Calculated properties

| Formula | Space group | System | lab value | Functional | Remark | Result |
|---|---|---|---|---|---|---|
| NiFe2Mn2 | I4mm, #107 | uniaxial strain ∥ [001]: +1% | - | PBEsol | doubtful | lowest optical-branch frequency at the BZ center (negative for an imaginary mode) 120.2 cm^-1 |
| lanthanum niobate | I41/amd, #141 | - | LaNbO4 (C2/c): highest zone-centre phonon = 803 cm⁻¹ (at room temperature, by Raman spectroscopy, on a polycrystal) | PET-OMat-S (machine-learned potential) | without LO-TO splitting | highest optical phonon frequency at Γ 844 cm^-1 |
| A15 PtTa3 | - | - | - | PBEsol | - | speed of sound (longitudinal, polycrystalline) 4.593 km s⁻¹; shear sound speed (polycrystalline) 2.401 km s⁻¹; θD from the mean sound velocity 311.4 K |
| PtCu2Ag | I-4m2, #119 | - | - | PBEsol | - | lowest optical-branch frequency at the BZ center (negative for an imaginary mode) 134.5 cm^-1; ab-plane electron-phonon resistivity at 300 K 3.298 μΩ-cm; 300 K lattice-scattering resistivity along c 3.303 μΩ-cm; EPC constant λ 0.125; 300 K electron mean free path 29.78 nm |
| Al4InN5 | R-3m, #166 | ε_biax = +1.6% in the (0001) plane, all other strains zero | - | PET-OMat-S+D3(BJ) (machine-learned potential) | - | strain-induced change in total energy 9.496 meV atom⁻¹; average in-plane stress (tensile positive) 9.760 GPa |
| AgKF2 | P63/mmc, #194 | ε_biax = +3% in the (11-20) plane, all other strains zero | - | vdW-DF-cx | - | calculated Eg 1.73 eV |
| zinc selenide | P3m1, #156 | - | ZnSe (F-43m): density = 5.26 g/cm³ (theoretical density) | HSE06 | - | density ρ 5.174 g cm⁻³; ⟨dNN⟩ 2.468 Å; cell parameter a 4.030 Å; lattice constant c 32.94 Å; average Se-site bond length (4 nearest neighbors) 2.469 Å |
| GaNi2Zr2Sb | I-42d, #122 | - | - | PET-OMat-S (machine-learned potential) | - | incompressibility 121 GPa |
| mercury telluride | C222, #21 | - | - | PBEsol | - | density of states N(E) averaged over approximately EF ± 0.4 eV 0.084 states/eV per atom |
| Co4Sb4TeSe3 | R3, #146 | - | - | HSE06 | - | highest Γ-point phonon frequency of the simulation cell 302.7 cm^-1 |
| Hg2Cd3S4Se | R3m | on the lattice of Hg2Zn3S4Se | - | r²SCAN | - | calculated lowest direct bandgap 0.410 eV |
| CuTi2C | P63/mmc, #194 | - | - | PBEsol | - | formation enthalpy -0.45 eV/atom |
| quaternary Heusler SnNiCoMn | - | - | saturation moment per atom = 1.2 μB (5 K, magnetisation isotherm to 50 kOe) | HSE06 | - | magnetic moment 1.52 μB/atom |
| Sc5LaO9 | Cm, #8 | uniaxial strain ∥ [010]: -1.6% | - | PBEsol | - | static dielectric constant ε0 23.1 |
| Ti2Hf3Sc | Amm2, #38 | - | - | PET-OMAD-S (machine-learned potential) | - | volume 20.2 Å^3/atom |
| Zn2CdBe2S5 | R3m, #160 | P = 16 GPa | - | Hartree-Fock | - | calculated Eg 8.99 eV |
| CuSnPTe | R3m | - | - | PET-MAD-S 1.6 (machine-learned potential) | - | volume 25.8 Å^3/atom |
| NiCaF6 | R-3, #148 | uniaxial strain ∥ [1-100]: +1.5% | - | PET-MAD-S 1.6+D3(BJ) (machine-learned potential) | - | strain-induced change in total energy 0.191 meV atom⁻¹; uniaxial tensile stress (negative in compression) 0.340 GPa |
| AuCaSrSb | F-43m, #216 | - | - | r²SCAN | without LO-TO splitting | highest optical phonon frequency at Γ 149 cm^-1 |
| Ga5P3AsSb | R3m, #160 | - | - | MACE-MPA-0 (machine-learned potential) | - | lowest optical-branch frequency at the BZ center (negative for an imaginary mode) 40.52 cm^-1 |
| AlInMn2 | P4/mmm, #123 | - | - | r²SCAN | doubtful | elastic stiffness coefficient c44 59.96 GPa; Poisson's ratio (Hill) 0.233; speed of sound (longitudinal, polycrystalline) 4.700 km s⁻¹; shear sound speed (polycrystalline) 2.774 km s⁻¹; θD from the mean sound velocity 362.0 K |
| Au8TiZr | P4/m, #83 | - | - | EAM (force field) | - | incompressibility 137 GPa |
| K2RbH3 | Immm, #71 | - | - | HSE06 | - | calculated lowest direct bandgap 3.763 eV |
| BiLaSr2O6 | R-3, #148 | - | - | SevenNet-l3i5 (machine-learned potential) | - | VRH shear modulus G 46.55 GPa; Young's modulus E in the Hill approximation 120.2 GPa; elastic stiffness coefficient c11 181.6 GPa; elastic stiffness coefficient c12 81.76 GPa; elastic stiffness coefficient c13 53.79 GPa; elastic stiffness coefficient c33 138.5 GPa |
| bronze-phase titanium dioxide | - | uniaxial strain ∥ [010]: -0.5% | unstrained TiO2 (anatase, I41/amd): smallest direct gap = 3.98 eV (experiment quoted from earlier work) | HSE06 | - | calculated lowest direct bandgap 4.602 eV |
| CuKCs2F6 double perovskite | - | - | - | PBEsol | - | lowest optical-branch frequency at the BZ center (negative for an imaginary mode) 63.61 cm^-1 |
| CuRh | P4/nmm, #129 | - | - | PBEsol | - | ρ0λ within the basal plane 7.890 10⁻¹⁶ Ω m²; ρλ product along [001] 9.140 10⁻¹⁶ Ω m² |
| B3GaP4 | P3m1, #156 | - | - | MACE-MPA-0 (machine-learned potential) | - | formation enthalpy -0.22 eV/atom |
| γ-indium monoselenide | R3m, #160 | - | highest zone-centre phonon = 227 cm⁻¹ (gamma (layered), Raman) | r2SCAN+D3(BJ) | without LO-TO splitting | highest optical phonon frequency at Γ 229 cm^-1 |
| Ta2Se | P4/nmm, #129 | uniaxial strain ∥ [100]: +1.6% | - | rVV10 | - | lowest optical-branch frequency at the BZ center (negative for an imaginary mode) 44.17 cm^-1 |
| Pt2Ta | Immm, #71 | applied [100]–[010] shear of +2.4% | - | TPSS | - | density of states N(E) averaged over approximately EF ± 0.2 eV 0.522 states/eV per atom; average Fermi velocity 6.069 10⁵ m/s |
| GaHf2N | P63/mmc, #194 | uniaxial strain ∥ [1-100]: +1.5% | - | r²SCAN | - | lowest optical-branch frequency at the BZ center (negative for an imaginary mode) 58.28 cm^-1 |